Computed values

In experiments on unstrained AlAs (F-43m), the band gap is 2.16 eV. We ran HSE06 on zincblende aluminium arsenide in F-43m (under biaxial strain of -1% in the (111) plane) and found that its calculated energy gap is 2.0 eV.